First-principles data

[rSCAN] In2Sn2O7 (space group C2/m), under an applied pressure of 6 GPa: calculated min. direct gap = 2.089 eV
[r2SCAN meta-GGA] HfNb3N4 (space group Imm2), +3% equibiaxial strain in (100): DOS near E_F (about ±0.2 eV) = 0.347 states/eV per atom, strain energy E_s = 36.93 meV/atom, average in-plane stress (tensile positive) = 17.68 GPa
[PET-OMat-S (machine-learned potential)] HgZn2Sn3P6 (space group P-4m2): average volume per atom = 24.2 Å3/atom
[PBE0] NaBiZr2O6 (space group Amm2): calculated min. direct gap = 5.816 eV
[MACE-MPA-0 (machine-learned potential)] CdS (space group P63mc): average volume per atom = 26.3 Å3/atom; vs experiment: CdS (F-43m): volume 24.81 Å³/atom (diffraction)
[DFT (PBE)] YGa5N6 (space group P3m1): directional harmonic mean hole mass ⟨1/m_h*⟩⁻¹ = 0.619 m_e
[HSE06 hybrid DFT] SnO, free-standing 2D crystal: ionization potential = 5.95 eV
[DFT (PBEsol)] HfTi3Si4 (space group Pmmm): heat of formation = -0.58 eV atom⁻¹
[r2SCAN+D3(BJ)] rock-salt SrO (space group Fm-3m): average volume per atom = 17.1 Å3/atom; vs experiment: volume 17.01 Å³/atom (diffraction)
[r2SCAN meta-GGA] AgPdSn (space group I4/mmm), on the lattice of AgAuSn: DOS near E_F (about ±0.2 eV) = 0.421 states/eV per atom
[PET-OMat-S (machine-learned potential)] VSiC2 (space group P3m1): average volume per atom = 11.1 Å3/atom
[r2SCAN meta-GGA] SrSiCS, free-standing 2D crystal (remark: doubtful): work function φ = 5.16 eV
[r2SCAN meta-GGA] Pb2SnTiO6 (space group P4mm) (remark: doubtful): conduction-band effective mass = 0.83 m_e
[DFT (PBEsol)] ZrSi2N4 (space group P21/m): average nearest-neighbor distance at the 4-coordinate Zr site = 2.053 Å
[DFT (PBEsol)] MgZn2Se3 (space group P3m1): frequency of the lowest Γ-point optical mode (negative values denote imaginary frequencies) = 43.14 1/cm, mean clamped-ion dielectric constant = 6.465, orientationally averaged refractive index in the long-wavelength limit = 2.543
[DFT-LDA] HfZrNi2Sn2 (space group R3m), uniaxial strain ∥ [0001]: -2%: average volume per atom = 17.8 Å3/atom
[PBE+D3(BJ)] 1T-TiSe2: DOS near E_F (about ±0.2 eV) = 0.312 states/eV per atom, average v_F = 4.195 10⁵ m/s
[DFT (PBEsol)] PbSe, free-standing 2D crystal: mean in-plane stiffness (2D Young's modulus) = 54.54 N/m
[DFT (PBEsol)] TaV3O8 (space group Amm2), under uniaxial strain of +1% in the [010] direction, other dimensions fixed: DOS near E_F (about ±0.4 eV) = 0.402 states/eV per atom, DOS spin polarization near E_F = 80.44 %, maximum site-projected spin moment = 1.621 Bohr magnetons, strain energy E_s = 0.683 meV/atom, uniaxial stress (tension positive) = 2.240 GPa
[DFT (PBEsol)] Sb3In2GaSe6Te3, free-standing 2D crystal (remark: doubtful): ionization potential = 4.63 eV
[MACE-MPA-0 (machine-learned potential)] In4Ga2P3As3 (space group Cm): Θ_D (elastic) = 265.7 K
[r2SCAN meta-GGA] CuCrP2O7 (space group C2): maximum site-projected spin moment = 3.070 Bohr magnetons
[PBE+D3(BJ)] Pd3Bi2AlI2 (space group I-4m2), in the unit cell of Pd3In2AlI2: mean nearest-neighbour distance = 2.818 Å, average nearest-neighbor distance at the 10-coordinate Bi site = 3.014 Å
[DFT (PBEsol)] Cu4Mg4AsP3 (space group P-43m): directional harmonic mean hole mass ⟨1/m_h*⟩⁻¹ = 0.154 m_e
[DFT (PBEsol)] body-centered cubic Ni: DOS near E_F (about ±0.2 eV) = 1.839 states/eV per atom, average v_F = 2.902 10⁵ m/s
[PET-OMat-S (machine-learned potential)] La2ScVO6 (space group P4/mmm) (remark: without LO-TO splitting): ω_max(Γ) = 758 1/cm
[WC] Hf2TiC3 (space group P2/m), -3.6% equibiaxial strain in (001): DOS near E_F (about ±0.4 eV) = 0.147 states/eV per atom
[PBE0] Al4PAs3 (space group R3m), +3% biaxial strain in the (0001) plane (remark: doubtful: the k-mesh, or the interpolation on it, may be too coarse): calculated band gap E_g = 2.65 eV
[DFT (PBE)] HfSi2GeO8 (space group P2/m): directional harmonic mean hole mass ⟨1/m_h*⟩⁻¹ = 1.569 m_e
[DFT (PBE)] CsBaI3 (space group Pm-3m), in the unit cell of CsPbI3: mean nearest-neighbour distance = 3.469 Å, average nearest-neighbor distance at the 6-coordinate Ba site = 3.203 Å
[rev-vdW-DF2] PbZnSSe (space group P-6m2): density = 5.158 g/cm3, mean nearest-neighbour distance = 2.522 Å, a-axis lattice constant = 4.663 Å, c = 13.12 Å, average nearest-neighbor distance at the 4-coordinate Zn site = 2.613 Å
[DFT (PBEsol)] InBC (space group P63/mmc): DOS near E_F (about ±0.2 eV) = 0.258 states/eV per atom